cubic Sr6ZrO8 (Fm-3m, No. 225) by DFT-HSE06 -> phonon thermal conductivity in the direction of highest conductivity at room temperature from HSE06 Boltzmann transport calculations 4.46 W/(m K)
monoclinic Ca3N2 (tricalcium dinitride) (C2/m, No. 12), temperature: 300 by DFT-HSE06 -> phonon thermal conductivity in the direction of highest conductivity at room temperature from HSE06 Boltzmann transport calculations 3.41 W/(m K), isotropic average of κ_l at room temperature in the absence of isotopic disorder (HSE06 Boltzmann transport calculation) 2.87 W/(m K), Γ_4ph/Γ_total of heat-carrying modes (300 K, BTE, HSE06) 14.2 %, mean free path above which phonons carry half of the heat at room temperature (Boltzmann transport, HSE06) 4.6 nm, κ_ph(300 K) along a from HSE06 Boltzmann transport calculations 2.92 W/(m K), κ_ph,b (300 K, HSE06 BTE) 3.41 W/(m K)
orthorhombic MgGa2GeN4 (Pmn21, No. 31), temperature: 300 by DFT-HSE06 -> phonon thermal conductivity in the direction of highest conductivity at room temperature from HSE06 Boltzmann transport calculations 99.10 W/(m K), isotropic average of κ_l at room temperature in the absence of isotopic disorder (HSE06 Boltzmann transport calculation) 102.35 W/(m K), Γ_4ph/Γ_total of heat-carrying modes (300 K, BTE, HSE06) 2.4 %, mean free path above which phonons carry half of the heat at room temperature (Boltzmann transport, HSE06) 457.2 nm, κ_ph(300 K) along a from HSE06 Boltzmann transport calculations 95.94 W/(m K), κ_ph,b (300 K, HSE06 BTE) 90.59 W/(m K)
triclinic Al2Si2O7 (P-1, No. 2), temperature: 300 by DFT-HSE06 -> phonon thermal conductivity in the direction of highest conductivity at room temperature from HSE06 Boltzmann transport calculations 27.24 W/(m K), isotropic average of κ_l at room temperature in the absence of isotopic disorder (HSE06 Boltzmann transport calculation) 24.99 W/(m K), Γ_4ph/Γ_total of heat-carrying modes (300 K, BTE, HSE06) 7.6 %, mean free path above which phonons carry half of the heat at room temperature (Boltzmann transport, HSE06) 116.7 nm, κ_ph(300 K) along a from HSE06 Boltzmann transport calculations 26.35 W/(m K), κ_ph,b (300 K, HSE06 BTE) 22.65 W/(m K)
La2O3 (R-3c), temperature: 300 by DFT-HSE06 -> phonon thermal conductivity in the direction of highest conductivity at room temperature from HSE06 Boltzmann transport calculations 5.96 W/(m K), isotropic average of κ_l at room temperature in the absence of isotopic disorder (HSE06 Boltzmann transport calculation) 5.57 W/(m K), Γ_4ph/Γ_total of heat-carrying modes (300 K, BTE, HSE06) 4.5 %, mean free path above which phonons carry half of the heat at room temperature (Boltzmann transport, HSE06) 52.3 nm, κ_ph(300 K) along a from HSE06 Boltzmann transport calculations 5.96 W/(m K), κ_ph,b (300 K, HSE06 BTE) 5.96 W/(m K)
MgNiMnF6 (P42nm), temperature: 300 by DFT-HSE06 (remark: without scattering by spins) -> phonon thermal conductivity in the direction of highest conductivity at room temperature from HSE06 Boltzmann transport calculations 9.15 W/(m K), isotropic average of κ_l at room temperature in the absence of isotopic disorder (HSE06 Boltzmann transport calculation) 8.07 W/(m K), κ_ph(300 K) along a from HSE06 Boltzmann transport calculations 7.40 W/(m K), κ_ph,b (300 K, HSE06 BTE) 7.40 W/(m K), c-axis lattice thermal conductivity at room temperature from the Boltzmann transport equation with HSE06 9.15 W/(m K)
cubic Ni(NO3)2 (nickelous nitrate) (Pa-3, No. 205), temperature: 300 by DFT-HSE06 (remark: without scattering by spins) -> phonon thermal conductivity in the direction of highest conductivity at room temperature from HSE06 Boltzmann transport calculations 1.98 W/(m K), isotropic average of κ_l at room temperature in the absence of isotopic disorder (HSE06 Boltzmann transport calculation) 1.98 W/(m K), κ_ph(300 K) along a from HSE06 Boltzmann transport calculations 1.98 W/(m K), κ_ph,b (300 K, HSE06 BTE) 1.98 W/(m K), c-axis lattice thermal conductivity at room temperature from the Boltzmann transport equation with HSE06 1.98 W/(m K)
monoclinic MgTi2Ge2O9 (C2/c, No. 15), temperature: 300 by DFT-HSE06 -> phonon thermal conductivity in the direction of highest conductivity at room temperature from HSE06 Boltzmann transport calculations 8.12 W/(m K), isotropic average of κ_l at room temperature in the absence of isotopic disorder (HSE06 Boltzmann transport calculation) 7.24 W/(m K), Γ_4ph/Γ_total of heat-carrying modes (300 K, BTE, HSE06) 4.2 %, mean free path above which phonons carry half of the heat at room temperature (Boltzmann transport, HSE06) 44.5 nm, κ_ph(300 K) along a from HSE06 Boltzmann transport calculations 6.14 W/(m K), κ_ph,b (300 K, HSE06 BTE) 7.33 W/(m K)
tetragonal ordered Zr0.5Ti0.5Ru2Ge (P4/mmm, No. 123), temperature: 300 by DFT-HSE06 -> phonon thermal conductivity in the direction of highest conductivity at room temperature from HSE06 Boltzmann transport calculations 22.22 W/(m K), isotropic average of κ_l at room temperature in the absence of isotopic disorder (HSE06 Boltzmann transport calculation) 27.63 W/(m K), Γ_4ph/Γ_total of heat-carrying modes (300 K, BTE, HSE06) 8.0 %, mean free path above which phonons carry half of the heat at room temperature (Boltzmann transport, HSE06) 36.0 nm, κ_ph(300 K) along a from HSE06 Boltzmann transport calculations 22.22 W/(m K), κ_ph,b (300 K, HSE06 BTE) 22.22 W/(m K)
tetragonal ordered ZnSe0.5S0.5 (P-4m2, No. 115), temperature: 300 by DFT-HSE06 -> phonon thermal conductivity in the direction of highest conductivity at room temperature from HSE06 Boltzmann transport calculations 18.60 W/(m K), isotropic average of κ_l at room temperature in the absence of isotopic disorder (HSE06 Boltzmann transport calculation) 18.81 W/(m K), Γ_4ph/Γ_total of heat-carrying modes (300 K, BTE, HSE06) 12.7 %, mean free path above which phonons carry half of the heat at room temperature (Boltzmann transport, HSE06) 221.7 nm, κ_ph(300 K) along a from HSE06 Boltzmann transport calculations 18.60 W/(m K), κ_ph,b (300 K, HSE06 BTE) 18.60 W/(m K)
orthorhombic ZnCoAlO4 (Imma, No. 74), temperature: 300 by DFT-HSE06 -> phonon thermal conductivity in the direction of highest conductivity at room temperature from HSE06 Boltzmann transport calculations 45.67 W/(m K), isotropic average of κ_l at room temperature in the absence of isotopic disorder (HSE06 Boltzmann transport calculation) 44.32 W/(m K), Γ_4ph/Γ_total of heat-carrying modes (300 K, BTE, HSE06) 2.7 %, mean free path above which phonons carry half of the heat at room temperature (Boltzmann transport, HSE06) 164.3 nm, κ_ph(300 K) along a from HSE06 Boltzmann transport calculations 41.15 W/(m K), κ_ph,b (300 K, HSE06 BTE) 45.67 W/(m K)
CaNiSi2O6 (C2/c), temperature: 300 by DFT-HSE06 (remark: without scattering by spins) -> phonon thermal conductivity in the direction of highest conductivity at room temperature from HSE06 Boltzmann transport calculations 9.80 W/(m K), isotropic average of κ_l at room temperature in the absence of isotopic disorder (HSE06 Boltzmann transport calculation) 7.06 W/(m K), κ_ph(300 K) along a from HSE06 Boltzmann transport calculations 5.88 W/(m K), κ_ph,b (300 K, HSE06 BTE) 5.36 W/(m K), c-axis lattice thermal conductivity at room temperature from the Boltzmann transport equation with HSE06 9.60 W/(m K)
orthorhombic BaZnBr4 (Pnna, No. 52), temperature: 300 by DFT-HSE06 -> phonon thermal conductivity in the direction of highest conductivity at room temperature from HSE06 Boltzmann transport calculations 0.54 W/(m K), isotropic average of κ_l at room temperature in the absence of isotopic disorder (HSE06 Boltzmann transport calculation) 0.45 W/(m K), Γ_4ph/Γ_total of heat-carrying modes (300 K, BTE, HSE06) 17.0 %, mean free path above which phonons carry half of the heat at room temperature (Boltzmann transport, HSE06) 10.6 nm, κ_ph(300 K) along a from HSE06 Boltzmann transport calculations 0.54 W/(m K), κ_ph,b (300 K, HSE06 BTE) 0.48 W/(m K)
hexagonal Zn2Mo3O8 (P63mc, No. 186), temperature: 300 by DFT-HSE06 -> phonon thermal conductivity in the direction of highest conductivity at room temperature from HSE06 Boltzmann transport calculations 11.38 W/(m K), isotropic average of κ_l at room temperature in the absence of isotopic disorder (HSE06 Boltzmann transport calculation) 10.11 W/(m K), Γ_4ph/Γ_total of heat-carrying modes (300 K, BTE, HSE06) 5.0 %, mean free path above which phonons carry half of the heat at room temperature (Boltzmann transport, HSE06) 71.9 nm, κ_ph(300 K) along a from HSE06 Boltzmann transport calculations 11.38 W/(m K), κ_ph,b (300 K, HSE06 BTE) 11.38 W/(m K)
sphalerite (zinc monosulfide), temperature: 300 by DFT-HSE06 -> phonon thermal conductivity in the direction of highest conductivity at room temperature from HSE06 Boltzmann transport calculations 35.47 W/(m K), isotropic average of κ_l at room temperature in the absence of isotopic disorder (HSE06 Boltzmann transport calculation) 39.53 W/(m K), Γ_4ph/Γ_total of heat-carrying modes (300 K, BTE, HSE06) 17.4 %, mean free path above which phonons carry half of the heat at room temperature (Boltzmann transport, HSE06) 303.3 nm, κ_ph(300 K) along a from HSE06 Boltzmann transport calculations 35.47 W/(m K), κ_ph,b (300 K, HSE06 BTE) 35.47 W/(m K) [experimental value: thermal conductivity = 27.2 W/(m K) (298 K, multispectral-grade CVD)]
CuPtO2 (Pmna), temperature: 300 by DFT-HSE06 (remark: without scattering by spins) -> phonon thermal conductivity in the direction of highest conductivity at room temperature from HSE06 Boltzmann transport calculations 72.03 W/(m K), isotropic average of κ_l at room temperature in the absence of isotopic disorder (HSE06 Boltzmann transport calculation) 68.40 W/(m K), κ_ph(300 K) along a from HSE06 Boltzmann transport calculations 72.03 W/(m K), κ_ph,b (300 K, HSE06 BTE) 56.48 W/(m K), c-axis lattice thermal conductivity at room temperature from the Boltzmann transport equation with HSE06 71.41 W/(m K)
ZrSiO4 (I41/amd), temperature: 300 by DFT-HSE06 -> phonon thermal conductivity in the direction of highest conductivity at room temperature from HSE06 Boltzmann transport calculations 23.69 W/(m K), isotropic average of κ_l at room temperature in the absence of isotopic disorder (HSE06 Boltzmann transport calculation) 21.25 W/(m K), Γ_4ph/Γ_total of heat-carrying modes (300 K, BTE, HSE06) 4.0 %, mean free path above which phonons carry half of the heat at room temperature (Boltzmann transport, HSE06) 50.4 nm, κ_ph(300 K) along a from HSE06 Boltzmann transport calculations 19.43 W/(m K), κ_ph,b (300 K, HSE06 BTE) 19.43 W/(m K) [experimental value: thermal conductivity = 0.0401 W/(cm K), or 4.01 W/(m K) (zircon, single crystal, in the basal plane, 318.7 K, natural crystal with some impurity)]
tetragonal SnGe2O6 (P42/mnm, No. 136), temperature: 300, grain: 20 by DFT-HSE06 -> phonon thermal conductivity in the direction of highest conductivity at room temperature from HSE06 Boltzmann transport calculations 28.46 W/(m K), isotropic average of κ_l at room temperature in the absence of isotopic disorder (HSE06 Boltzmann transport calculation) 25.71 W/(m K), Γ_4ph/Γ_total of heat-carrying modes (300 K, BTE, HSE06) 2.7 %, mean free path above which phonons carry half of the heat at room temperature (Boltzmann transport, HSE06) 65.6 nm, κ_ph(300 K) along a from HSE06 Boltzmann transport calculations 22.68 W/(m K), κ_ph,b (300 K, HSE06 BTE) 22.68 W/(m K)
monoclinic Cs2I4O11 (P21, No. 4), temperature: 300 by DFT-HSE06 -> phonon thermal conductivity in the direction of highest conductivity at room temperature from HSE06 Boltzmann transport calculations 0.74 W/(m K), isotropic average of κ_l at room temperature in the absence of isotopic disorder (HSE06 Boltzmann transport calculation) 0.56 W/(m K), Γ_4ph/Γ_total of heat-carrying modes (300 K, BTE, HSE06) 16.7 %, mean free path above which phonons carry half of the heat at room temperature (Boltzmann transport, HSE06) 5.0 nm, κ_ph(300 K) along a from HSE06 Boltzmann transport calculations 0.71 W/(m K), κ_ph,b (300 K, HSE06 BTE) 0.44 W/(m K)
Cu3OF4 (C2/c), temperature: 300 by DFT-HSE06 (remark: without scattering by spins) -> phonon thermal conductivity in the direction of highest conductivity at room temperature from HSE06 Boltzmann transport calculations 7.69 W/(m K), isotropic average of κ_l at room temperature in the absence of isotopic disorder (HSE06 Boltzmann transport calculation) 4.58 W/(m K), κ_ph(300 K) along a from HSE06 Boltzmann transport calculations 3.14 W/(m K), κ_ph,b (300 K, HSE06 BTE) 4.13 W/(m K), c-axis lattice thermal conductivity at room temperature from the Boltzmann transport equation with HSE06 7.68 W/(m K)
TaSbO5 (P-1), temperature: 300 by DFT-HSE06 -> phonon thermal conductivity in the direction of highest conductivity at room temperature from HSE06 Boltzmann transport calculations 19.99 W/(m K), isotropic average of κ_l at room temperature in the absence of isotopic disorder (HSE06 Boltzmann transport calculation) 16.27 W/(m K), Γ_4ph/Γ_total of heat-carrying modes (300 K, BTE, HSE06) 3.0 %, mean free path above which phonons carry half of the heat at room temperature (Boltzmann transport, HSE06) 89.2 nm, κ_ph(300 K) along a from HSE06 Boltzmann transport calculations 14.06 W/(m K), κ_ph,b (300 K, HSE06 BTE) 14.08 W/(m K)
K4Tl4Al6Si6O24ClF (P23), temperature: 300 by DFT-HSE06 -> phonon thermal conductivity in the direction of highest conductivity at room temperature from HSE06 Boltzmann transport calculations 1.23 W/(m K), isotropic average of κ_l at room temperature in the absence of isotopic disorder (HSE06 Boltzmann transport calculation) 1.23 W/(m K), Γ_4ph/Γ_total of heat-carrying modes (300 K, BTE, HSE06) 13.0 %, mean free path above which phonons carry half of the heat at room temperature (Boltzmann transport, HSE06) 1.9 nm, κ_ph(300 K) along a from HSE06 Boltzmann transport calculations 1.23 W/(m K), κ_ph,b (300 K, HSE06 BTE) 1.23 W/(m K)
orthorhombic Be2PN3 (Pnma, No. 62) by DFT-HSE06 -> phonon thermal conductivity in the direction of highest conductivity at room temperature from HSE06 Boltzmann transport calculations 109.75 W/(m K)
BaCu2GeO4 (I41/acd), temperature: 300 by DFT-HSE06 -> phonon thermal conductivity in the direction of highest conductivity at room temperature from HSE06 Boltzmann transport calculations 2.05 W/(m K), isotropic average of κ_l at room temperature in the absence of isotopic disorder (HSE06 Boltzmann transport calculation) 1.40 W/(m K), Γ_4ph/Γ_total of heat-carrying modes (300 K, BTE, HSE06) 12.2 %, mean free path above which phonons carry half of the heat at room temperature (Boltzmann transport, HSE06) 5.7 nm, κ_ph(300 K) along a from HSE06 Boltzmann transport calculations 1.07 W/(m K), κ_ph,b (300 K, HSE06 BTE) 1.07 W/(m K)
monoclinic TlIr3Sb2Te6 (C2/m, No. 12), temperature: 300 by DFT-HSE06 (remark: k-mesh untested) -> phonon thermal conductivity in the direction of highest conductivity at room temperature from HSE06 Boltzmann transport calculations 4.90 W/(m K), isotropic average of κ_l at room temperature in the absence of isotopic disorder (HSE06 Boltzmann transport calculation) 2.34 W/(m K), κ_ph(300 K) along a from HSE06 Boltzmann transport calculations 0.63 W/(m K), κ_ph,b (300 K, HSE06 BTE) 4.90 W/(m K), c-axis lattice thermal conductivity at room temperature from the Boltzmann transport equation with HSE06 1.19 W/(m K)
2H-tungsten(IV) sulfide (P63/mmc, No. 194), temperature: 300 by HSE06+D3 -> phonon thermal conductivity in the direction of highest conductivity at room temperature from HSE06 Boltzmann transport calculations 226.52 W/(m K), isotropic average of κ_l at room temperature in the absence of isotopic disorder (HSE06 Boltzmann transport calculation) 211.58 W/(m K), Γ_4ph/Γ_total of heat-carrying modes (300 K, BTE, HSE06) 3.8 %, mean free path above which phonons carry half of the heat at room temperature (Boltzmann transport, HSE06) 380.6 nm, κ_ph(300 K) along a from HSE06 Boltzmann transport calculations 226.52 W/(m K), κ_ph,b (300 K, HSE06 BTE) 226.52 W/(m K) [experimental value: thermal conductivity = 124 W/(m K) (in the basal plane, 295 K)]
tetragonal ZnGa2GeN4 (I-42m, No. 121), temperature: 300, grain: 20 by DFT-HSE06 -> phonon thermal conductivity in the direction of highest conductivity at room temperature from HSE06 Boltzmann transport calculations 92.76 W/(m K), isotropic average of κ_l at room temperature in the absence of isotopic disorder (HSE06 Boltzmann transport calculation) 100.00 W/(m K), Γ_4ph/Γ_total of heat-carrying modes (300 K, BTE, HSE06) 3.2 %, mean free path above which phonons carry half of the heat at room temperature (Boltzmann transport, HSE06) 355.9 nm, κ_ph(300 K) along a from HSE06 Boltzmann transport calculations 88.69 W/(m K), κ_ph,b (300 K, HSE06 BTE) 88.69 W/(m K)
rhombohedral FeAl3O6 (R3, No. 146), temperature: 300 by DFT-HSE06 (remark: without scattering by spins) -> phonon thermal conductivity in the direction of highest conductivity at room temperature from HSE06 Boltzmann transport calculations 18.27 W/(m K), isotropic average of κ_l at room temperature in the absence of isotopic disorder (HSE06 Boltzmann transport calculation) 18.02 W/(m K), κ_ph(300 K) along a from HSE06 Boltzmann transport calculations 17.83 W/(m K), κ_ph,b (300 K, HSE06 BTE) 17.83 W/(m K), c-axis lattice thermal conductivity at room temperature from the Boltzmann transport equation with HSE06 18.27 W/(m K)
tetragonal ordered Ga0.5Al0.5P (P-4m2, No. 115), temperature: 300 by DFT-HSE06 -> phonon thermal conductivity in the direction of highest conductivity at room temperature from HSE06 Boltzmann transport calculations 58.35 W/(m K), isotropic average of κ_l at room temperature in the absence of isotopic disorder (HSE06 Boltzmann transport calculation) 55.44 W/(m K), Γ_4ph/Γ_total of heat-carrying modes (300 K, BTE, HSE06) 6.0 %, mean free path above which phonons carry half of the heat at room temperature (Boltzmann transport, HSE06) 431.8 nm, κ_ph(300 K) along a from HSE06 Boltzmann transport calculations 58.35 W/(m K), κ_ph,b (300 K, HSE06 BTE) 58.35 W/(m K)
HfSnO4 (Cmmm), temperature: 300 by DFT-HSE06 -> phonon thermal conductivity in the direction of highest conductivity at room temperature from HSE06 Boltzmann transport calculations 47.95 W/(m K), isotropic average of κ_l at room temperature in the absence of isotopic disorder (HSE06 Boltzmann transport calculation) 34.36 W/(m K), Γ_4ph/Γ_total of heat-carrying modes (300 K, BTE, HSE06) 3.5 %, mean free path above which phonons carry half of the heat at room temperature (Boltzmann transport, HSE06) 78.3 nm, κ_ph(300 K) along a from HSE06 Boltzmann transport calculations 25.45 W/(m K), κ_ph,b (300 K, HSE06 BTE) 27.74 W/(m K)
Ba2CaBi2 (Pnma), temperature: 300 by DFT-HSE06 -> phonon thermal conductivity in the direction of highest conductivity at room temperature from HSE06 Boltzmann transport calculations 0.46 W/(m K), isotropic average of κ_l at room temperature in the absence of isotopic disorder (HSE06 Boltzmann transport calculation) 0.37 W/(m K), Γ_4ph/Γ_total of heat-carrying modes (300 K, BTE, HSE06) 18.0 %, mean free path above which phonons carry half of the heat at room temperature (Boltzmann transport, HSE06) 6.9 nm, κ_ph(300 K) along a from HSE06 Boltzmann transport calculations 0.29 W/(m K), κ_ph,b (300 K, HSE06 BTE) 0.46 W/(m K)
trigonal NaSc5Ni4Bi4Te2 (P3m1, No. 156), temperature: 300 by DFT-HSE06 (remark: k-mesh untested) -> phonon thermal conductivity in the direction of highest conductivity at room temperature from HSE06 Boltzmann transport calculations 4.22 W/(m K), isotropic average of κ_l at room temperature in the absence of isotopic disorder (HSE06 Boltzmann transport calculation) 3.11 W/(m K), κ_ph(300 K) along a from HSE06 Boltzmann transport calculations 4.22 W/(m K), κ_ph,b (300 K, HSE06 BTE) 4.22 W/(m K), c-axis lattice thermal conductivity at room temperature from the Boltzmann transport equation with HSE06 0.77 W/(m K)